Simulation summary

[DFT (LDA)] rhombohedral BiAsSe2Te (R3m): lowest zone-center optical phonon frequency (negative if imaginary) = 58.10 cm^-1
[DFT (r2SCAN)] rock-salt lanthanum monoselenide: electronic density of states near the Fermi level (within about 0.2 eV) = 0.600 states/eV per atom, mean carrier speed at the Fermi energy = 6.901 10⁵ m/s, G_Hill = 34.28 GPa, Hill-averaged Young's modulus = 88.95 GPa, c11 = 178.6 GPa, c12 = 20.59 GPa
[DFT-PBE] η-Fe5Si3, biaxially strained by +1% in the (0001) plane: (0001) out-of-plane strain = -0.456 %
[GLLB-SC] tetragonal perovskite lead titanate: theoretical direct band gap = 4.203 eV
[DFT-PBE] indium arsenide, +2% equibiaxial strain in (001), other strain components zero: mean distance to the closest neighbouring atom = 2.709 Å, shortest In nearest-neighbour distance = 2.709 Å, longest center-to-vertex distance in the In coordination polyhedron = 2.709 Å
[rev-vdW-DF2] Ti3SSe5 (P3m1): electronic density of states near the Fermi level (within about 0.2 eV) = 0.300 states/eV per atom
[DFT-PBEsol] α-quartz SiO2 (P3121), -3% biaxial strain in the (0001) plane, other dimensions held: ε(0) = 4.8; vs measured: unstrained SiO2 (quartz, P3121): static permittivity 4.3 (293 K)
[DFT-PBE] orthorhombic ordered In0.5Ga0.5As0.5Sb0.5 (Pmm2): V/N = 29.8 A^3/atom
[vdW-DF-cx] Sn2AsI (R-3m), at 3 GPa: V/N = 28.2 A^3/atom
[SevenNet-0 (machine-learned potential)] B1 sodium hydride, biaxially strained by -1% in the (001) plane: V/N = 13.9 A^3/atom; vs measured: unstrained NaH (Fm-3m): volume 14.53 Å³/atom (diffraction)
[DFT (LDA)] trigonal Ga3SbAs2 (P3m1): c44 = 34.92 GPa, Poisson's ratio νH in the Hill approximation = 0.260, Vickers hardness (empirical model) = 5.705 GPa, longitudinal acoustic velocity (polycrystalline average) = 4.582 km/s, polycrystalline shear wave velocity = 2.610 km/s, θD^el = 299.5 K
[MACE-MPA-0+D3(BJ) (machine-learned potential)] trigonal InGa5As6 (P3m1), ε_[0001] = -3%, uniaxial: V/N = 23.5 A^3/atom